Calculations on Mn3 Ni11 O16 (space group C2/m) with r²SCAN+U yield a formation energy of -1.42 eV per atom.
With r²SCAN+rVV10, we obtain for Cs1 F5 Si1 (space group R3m) a shear modulus of 5 GPa and a Young's modulus of 14 GPa.
Calculations on Al1 Co3 Si4 (space group R-3m) with DFT (r2SCAN) yield a formation energy of -0.42 eV per atom.
With DFT (r2SCAN), we obtain for Ag2Hg2SiSe3S2 (space group P21) a volume of 25.0 Å³ per atom.
Calculations on Al1 Mg15 Se8 Te8 (space group R3m) with HSEsol yield a formation energy of -1.12 eV per atom.
Calculations on O3 W1 (space group Pnma) with hybrid DFT (HSE06) yield a volume of 14.5 Å³ per atom. Experimentally, O3 W1 (P21/c) has a volume of 13.22 Å³/atom (diffraction).
With DFT (r2SCAN), we obtain for Ba4CoTa3O12 (space group Im-3m) a volume of 13.7 Å³ per atom.
With DFT (r2SCAN), we obtain for an As2 Mg1 Ni2(104) slab (space group I4/mmm) (spin-restricted) a surface energy of 0.38 J/m².
Calculations on Pb1 S3 (space group P-42<sub>1</sub>m) with rev-vdW-DF2 yield a formation energy of -0.23 eV per atom.
With r²SCAN+rVV10, we obtain for anti-Ruddlesden-Popper Ca4Sb2O (space group I4/mmm) a formation energy of -1.88 eV per atom.
Calculations on the (101) surface of Sc2CuAs (space group Cmcm) with DFT (r2SCAN) yield a surface energy of 0.94 J/m².
With r²SCAN+rVV10, we obtain for an Ag2 Br4 Cs3 F5 H4(100) slab (space group P-42m) a surface energy of 0.19 J/m².